At the GGA-PBEsol level, Ag8Sn intermetallic [I4/mmm] shows a volume of 17.3 Å³/atom.
According to GGA-PBEsol, AlGa4NP4 [P1] has a volume of 17.9 Å³/atom.
According to r²SCAN, Ti3SnO [Cmcm] has a volume of 14.9 Å³/atom.
According to MACE-MPA-0 (machine-learned potential), ordered Cd0.5Zn0.5Te [P3m1] has a volume of 33.2 Å³/atom.
According to MACE-MPA-0 (machine-learned potential), AgCu2 [P3112] has a volume of 14.1 Å³/atom.
At the GGA-PBEsol level, the indium tin bismuth antimonide In2Sn2BiSb [Pm] shows a volume of 28.8 Å³/atom.
According to rVV10, the lead titanium ruthenium oxide Pb2TiRuO6 [Pm] has a volume of 14.3 Å³/atom.
At the r²SCAN level, In6N3PAs2 [P31m] shows a volume of 21.1 Å³/atom.
According to r²SCAN+SOC, Ta2Mo2CN [P-3m1] has a volume of 13.1 Å³/atom.
At the r²SCAN level, Ti3InAl2 intermetallic [P4/mmm] shows a volume of 17.0 Å³/atom.
According to r²SCAN+SOC, TiRuRhZn intermetallic [F-43m] has a volume of 13.8 Å³/atom.
At the PET-OMAD-S (machine-learned potential) level, BaYTe2H [P4/mmm] shows a volume of 30.1 Å³/atom.
According to GGA-PBEsol, V9W2 intermetallic [C2/m] has a volume of 13.5 Å³/atom.
At the r²SCAN+D3(BJ) level, BiAsSe [C2/m] shows a volume of 27.6 Å³/atom.
At the HSE level, Sr3Pd3Ga2Sn [Amm2] (remark: doubtful: the cells may differ in a second way, such as a distortion that only some of them made, so their differences needn't come from the stated change) shows a volume of 23.9 Å³/atom.
According to GGA-PBEsol, MnAu2Sn6 intermetallic [Immm] has a volume of 23.5 Å³/atom.
In the lab, Cs2P3 (Fmmm) shows a volume of 35.29 Å³/atom (diffraction). At the r²SCAN level, the cesium phosphide Cs2P3 [Fmmm] shows a volume of 36.3 Å³/atom.
According to GGA-PBEsol, the indium tin oxide In2SnO5 [Cmcm] has a volume of 14.2 Å³/atom.
According to r²SCAN, Zn2SnSiP4 [C2] has a volume of 20.7 Å³/atom.
As measured, La2ZnRhO6 (P21/c) has a volume of 12.50 Å³/atom (diffraction). At the r²SCAN level, double perovskite La2ZnRhO6 shows a volume of 12.5 Å³/atom.
At the r²SCAN level, the niobium aluminum boride Nb4AlB [P4/mcc] shows a volume of 15.5 Å³/atom.
According to BEEF-vdW, VSnSSe3 [Pm] has a volume of 25.4 Å³/atom.
According to MACE-MPA-0 (machine-learned potential), Ti3Nb3GeSi2 [P-62m] has a volume of 15.8 Å³/atom.
According to SevenNet-0 (machine-learned potential), Hf2Cu2SnSiAs2 [P-4m2] has a volume of 17.2 Å³/atom.
At the r²SCAN level, La5CS4 [I4/m] shows a volume of 24.8 Å³/atom.
According to r²SCAN+rVV10, Fe10CoPd intermetallic [C2/m] has a volume of 11.9 Å³/atom.
At the GGA-PBEsol level, CuSiP2 [I-42d] shows a volume of 17.5 Å³/atom.
According to vdW-DF-cx, La4CoBi2 [Cmmm] has a volume of 29.7 Å³/atom.
Experimentally, EuAl2Ge2 (P-3m1) has a volume of 22.51 Å³/atom (293 K, diffraction). At the PET-OMat-S (machine-learned potential) level, the europium aluminum germanide EuAl2Ge2 [P-3m1] shows a volume of 22.4 Å³/atom.
Experiment gives Cs2TeCl6 (Fm-3m) a volume of 31.65 Å³/atom (diffraction). According to MS2, vacancy-ordered double perovskite cesium hexachlorotellurate(IV) [Fm-3m] has a volume of 33.2 Å³/atom.
According to SevenNet-0 (machine-learned potential), Zn2Sn2As3Sb [P1] has a volume of 27.7 Å³/atom.
According to r²SCAN, ScGaAlInN4 [Pm] has a volume of 12.9 Å³/atom.